Calculated properties

Crystal & Space group & Case & lab value & Theory & Mean atomic volume [A^3/atom] \\
\hline
Nb6C & P-31m & - & - & HSEsol & 16.4 \\
AgCrZr$_{2}$ & No. 123 & - & - & PBEsol & 18.0 \\
Au$_{2}$K$_{2}$Te$_{4}$Zr & No. 5 & - & - & r²SCAN & 34.5 \\
CuMnO$_{2}$ & No. 166 & - & CuMnO2 (C2/m): volume 11.38 Å³/atom (diffraction) & SevenNet-0 (machine-learned potential) & 12.1 \\
CdN$_{3}$ & No. 14 & - & - & PET-OMat-S+D3(BJ) (machine-learned potential) & 15.0 \\
FeGe$_{2}$Mn & No. 123 & - & - & N12 & 11.8 \\
UNi5 & F-43m & +3% biaxial strain in the (111) plane & - & LDA+SOC & 12.4 \\
Al$_{2}$Cu$_{2}$Hf$_{2}$IrPt & No. 47 & - & - & PET-MAD-S 1.6 (machine-learned potential) & 15.7 \\